First-principles data

| compound | symmetry | method | volume per atom [Å3/atom] | expt. |
|---|---|---|---|---|
| tantalum oxytribromide | P2$_1$/m | DFT (r2SCAN) | 30.6 | - |
| Cu$_2$ZnNiO$_4$ | P2/c | r2SCAN+U | 9.8 | - |
| Na$_4$Ba$_3$SrTi$_4$Ta$_4$O$_{24}$ | R3m | r2SCAN+rVV10 | 12.3 | - |
| NiTi(BO$_3$)$_2$ | R$\bar{3}$ | r2SCAN+U | 9.0 | - |
| FeTi$_6$TaO$_{16}$ | C2/m | r2SCAN+U | 10.6 | - |
| La$_2$ZnO$_4$ | Pnma | DFT (r2SCAN) | 17.2 | - |
| LaCeAl2O6 | R32 | DFT (r2SCAN) | 10.8 | - |
| LuSc2TcC4 | Immm | DFT (r2SCAN) | 12.1 | - |
| Si$_{19}$As$_4$ | P3m1 | r2SCANh | 20.6 | - |
| Ta5NbSn2 | P-4m2 | DFT (r2SCAN) | 18.6 | - |
| yttrium oxyiodide | Pnma | r2SCAN+rVV10 | 23.5 | - |
| NaCaTa$_2$O$_6$ | Pmn2$_1$ | DFT (r2SCAN) | 12.0 | - |
| YTe$_2$ | P$\bar{3}$m1 | r2SCAN+D4 | 35.1 | - |
| Ta$_{11}$Al$_4$ | P4$_2$/mnm | DFT (r2SCAN) | 17.3 | - |
| calcium metavanadate | P2/c | r2SCAN+U | 15.0 | - |
| KNaHCl | R3m | DFT (r2SCAN) | 22.6 | - |
| Ag3Ru5Te10 | P21/c | r2SCAN+rVV10 | 22.2 | - |
| Mn$_2$TiO$_6$ | P4$_2$/mnm | r2SCAN+U | 9.7 | - |
| Ti3Ru3SiP2 | P-62m | r2SCAN+rVV10 | 13.8 | - |
| scandium monotelluride | P4/nmm | r2SCAN+rVV10 | 25.1 | ScTe (P63/mmc): volume 24.71 Å³/atom (293 K, diffraction) |
| LiYPt$_2$ | Fm$\bar{3}$m | DFT (r2SCAN) | 17.9 | - |
| scandium oxybromide | I4/m | r2SCAN+rVV10 | 19.4 | ScOBr (Pmmn): volume 20.36 Å³/atom (293 K, diffraction) |
| tungsten disulfide | R3m | HSE06+D3 | 16.7 | volume 17.74 Å³/atom (diffraction) |
| Cr$_3$MoO$_6$ | R3 | DFT (r2SCAN) | 10.1 | - |